Compound  Space group  System  Functional  Remark  Result  measured
Ga2 Mg1 O4  Cmcm  -  r2SCAN  -  formation energy -2.27 eV/atom  -
Co2C  Pnnm  -1.2% uniaxial strain along [100]  PBEsol  -  volume 8.8 Å³/atom  unstrained Co2C (Pnnm): volume = 9.38 Å³/atom (diffraction)
Hf1 Pt8  I4/mmm  -  r2SCAN  -  density 20.51 g/cm³; mean distance to the nearest neighbour 2.784 Å; lattice constant a 8.430 Å; lattice constant c 3.962 Å; mean distance from the Hf site to its 12 nearest neighbours 2.790 Å  a = 8.4, c = 3.955 Å (polycrystal, X-ray diffraction at room temperature)
In1 Sn1  P4/mmm  -1% uniaxial strain along [100]  optPBE-vdW  doubtful: the k-mesh, or the interpolation on it, may be too coarse  volume 28.4 Å³/atom  -
NaIn2GaBr4  P2/m  -  r2SCAN  -  mean distance from the Br site to its 6 nearest neighbours 3.193 Å  -
Ga1 Zn1  R-3m  -  HSE06  -  calculated band gap 0.00 eV  -
ordered Mg<sub>0.4</sub>Cd<sub>0.6</sub>S  R-3m  on the lattice of Mg2Pb3S5  PBEsol  -  calculated band gap 0.59 eV  -
Sn3Pb3Si2  P3m1  -0.5% biaxial strain in the (0001) plane  MS1  -  volume 32.9 Å³/atom  -
CoMo  Pm-3m  -  EAM (force field)  not the ground state; without LO-TO splitting  highest zone-center phonon frequency 237 cm-1  -
ordered Al<sub>0.5</sub>In<sub>0.5</sub>SiS<sub>3</sub>  Cm  +2.4% uniaxial strain along [100], other dimensions held  MACE-MPA-0+D3(BJ) (machine-learned potential)  -  energy relative to the unstrained cell 1.876 meV/atom; uniaxial stress, positive in tension 1.087 GPa  -
B7 N5 P2  I-4m2  at 10 GPa  HSE06  -  calculated band gap 1.45 eV  -
Ir3Te8  R-3  -  r²SCAN+rVV10  -  density of states within about 0.4 eV of the Fermi level 0.320 states/eV per atom  -
Sc4Ru3Ir  Im-3m  -  r2SCAN  -  bulk modulus 159 GPa  -
Y3Mg2In  P4/mmm  -  PBEsol  -  volume 26.2 Å³/atom  -
Cd1 P1 Sb1  I2<sub>1</sub>2<sub>1</sub>2<sub>1</sub>  -  HSE06  -  calculated band gap 0.49 eV  -
F8 Y2 Zn1  C2/m  -  HSE06  without LO-TO splitting  highest zone-center phonon frequency 574 cm-1  -